crystal	space group	case	functional	remark	result	observed
SrRh4Si3	P4/mmm	-	r2SCAN	-	heat of formation -0.91 eV/atom	-
hexagonal KGeP	P63mc	-	r2SCAN	-	net magnetic moment μ 0.00 Bohr magnetons per atom	-
tetragonal ZnFe9Ge2	I4/mmm	-	r2SCAN	-	maximum atomic magnetic moment μ_max 2.71 μ_B; μ_0M_s 1.84 T; magnitude of the spin polarisation of the Fermi-level density of states 26 %; energetic preference for ferromagnetism over the lowest-lying alternative ordering 72 meV per magnetic atom	-
CoNiPt2	P4/mmm	-	r2SCAN	-	B0 228 GPa	-
cubic Rb3AsS3(111) slab	P213	-	r2SCAN	-	surface energy per unit area 0.26 J/m^2	-
monoclinic Ga4Ni3Sr3	C2/m	-	r2SCAN	-	heat of formation -0.28 eV/atom	-
knebelite (FeMnSiO4)	-	-	r2SCAN+U+rVV10	-	B0 140 GPa	-
spinel In2CdO4	Fd-3m	-	HSE06	-	calculated band gap 2.53 eV	-
monoclinic Al2Si2O7	C2/c	-	GW (G0W0@r2SCAN)	-	calculated band gap 8.88 eV	-
orthorhombic Fe3CeB2	Cmmm	-	r2SCAN	-	μ_0M (r2SCAN) 0.46 T; magnetic anisotropy field μ₀H_K calculated self-consistently with r²SCAN 2.7 T; upper bound on (BH)_max from self-consistent r2SCAN 43 kJ/m³; hardness parameter κ from self-consistent r2SCAN calculations 1.70	-
BaCa2Br6	P-31m	-	r2SCAN	-	rigidity modulus 8 GPa; Young's modulus E 21 GPa	-
Sc6TeO12	R-3	-	r2SCAN	-	B0 178 GPa	-
InO(OH)	Pmn21	(010) surface	r2SCAN	-	ionisation energy 5.53 eV	-
cubic AlZrAu2	Fm-3m	-	r2SCAN	-	rigidity modulus 20 GPa; Young's modulus E 58 GPa	-
trigonal V3K3O8	P-3m1	-	G0W0@HSE06	-	minimum spin-conserving direct band gap (HSE06+G0W0) 3.39 eV; spin splitting of the conduction band edge (HSE06+G0W0) 0.00 eV; HSE06+G0W0 band gap 3.38 eV; VBM exchange splitting ΔEex (G₀W₀/HSE06) 0.00 eV	-
tetragonal Fe2BaP2	I4/mmm	ISPIN = 1	r2SCAN	-	cell volume per atom 17.7 Å3/atom	Fe2BaP2 (I4/mmm): volume 18.35 Å³/atom (diffraction)
AlTaO4	C2/m	-	G0W0 with the Bethe-Salpeter equation (from r2SCAN)	estimated for the indirect exciton, with the direct one at 5.70 eV	calculated optical gap E_opt from G_0W_0 plus the Bethe-Salpeter equation 5.39 eV	-
tetragonal CaBaTe4	P4/nbm	-	r2SCAN+rVV10	-	density ρ 5.50 g/cm³; decomposition energy (negative if stable) 34 meV/atom; cohesive energy of the solid 3.74 eV/atom	-
orthorhombic BiAuK2(100) slab	Cmcm	-	r2SCAN	-	surface energy per unit area 0.21 J/m^2	-
monoclinic Cu2GeTe2Se	Cc	-	r2SCAN	-	cell volume per atom 25.2 Å3/atom	-
CuPS3	P42/mnm	(100) surface	r2SCAN+rVV10	-	surface energy per unit area 0.30 J/m^2	-
rock-salt TmN	-	-	GW (G0W0@HSE06)	4f levels left out	calculated band gap 1.39 eV	-
FeAl2O4	Imma	-	r2SCAN+U	-	net magnetic moment μ 0.00 Bohr magnetons per atom	-
monoclinic In2Bi5O12(11-1) slab	C2/m	-	r2SCAN+rVV10	-	surface energy per unit area 0.62 J/m^2	-
monoclinic Na2H5B	Cm	-	HSE06	-	calculated band gap 5.69 eV	-
hexagonal SnTi2	P63/mmc	-	r2SCAN	-	density ρ 6.52 g/cm³; decomposition energy (negative if stable) 13 meV/atom; cohesive energy of the solid 4.58 eV/atom; density of states at the Fermi level 0.26 per eV per atom	-
hexagonal Al10Mn3(10-11) slab	P63/mmc	-	r2SCAN	-	surface energy per unit area 1.46 J/m^2	-
L12 Cu3Pd	-	-	r2SCAN	-	net magnetic moment μ 0.00 Bohr magnetons per atom	-
MgMo3S4	P1	-	r2SCAN	-	rigidity modulus 46 GPa; Young's modulus E 116 GPa	-
monoclinic CF4(11-1) slab	C2/c	-	r2SCAN+D4	-	surface energy per unit area 0.06 J/m^2	-
monoclinic Mo2Mg4O9	C2/c	-	r2SCAN+U	-	density ρ 4.51 g/cm³; decomposition energy (negative if stable) 41 meV/atom	-
monoclinic Ca3N2	C2/m	-	the RPA on formation and cohesion (on r2SCAN's orbitals)	-	energy of formation from the elements within the RPA -0.79 eV/atom; cohesive energy in the random-phase approximation 3.63 eV/atom	Ca3N2 (Ia-3): formation enthalpy -0.9112 eV/atom (298 K)